Simulation summary

CdBaS2 (space group Pnma)
functional: r²SCAN+rVV10
formation energy: -1.63 eV per atom

FeCuAgO4 (space group C2/m)
functional: r²SCAN+U
formation energy: -0.79 eV per atom

Al2Si2O9H4 (space group P1)
functional: r²SCAN+rVV10
formation energy: -2.46 eV per atom
experiment: formation enthalpy = -4115 kJ/mol (powder, 298 K, drop-solution calorimetry in molten lead borate)

CuAuF5 (space group P-1)
functional: r²SCAN+U
formation energy: -1.49 eV per atom

Zn5Rh3 (space group Cmmm)
functional: DFT-r2SCAN
formation energy: -0.43 eV per atom

Cu2CoSiO5 (space group C2/m)
functional: r²SCAN+U
formation energy: -1.67 eV per atom

In3Ca (space group Pm-3m), spin-paired calculation
functional: DFT-r2SCAN
formation energy: -0.42 eV per atom

zinc-blende beryllium polonide (space group F-43m)
functional: r²SCAN+rVV10
formation energy: -0.12 eV per atom

Mn2Fe3Al4 (space group C2/m)
functional: DFT-r2SCAN
formation energy: -0.17 eV per atom

aluminum selenide (space group R-3c)
functional: DFT-r2SCAN
formation energy: -0.92 eV per atom
experiment: Al2Se3 (Cc): formation enthalpy = -569 kJ/mol (298 K, thermochemical tables)

Cu5Li2Si4O14 (space group P-1)
functional: r²SCAN+U+rVV10
formation energy: -2.09 eV per atom

CoAl6 (space group Cmcm)
functional: DFT-r2SCAN
formation energy: -0.16 eV per atom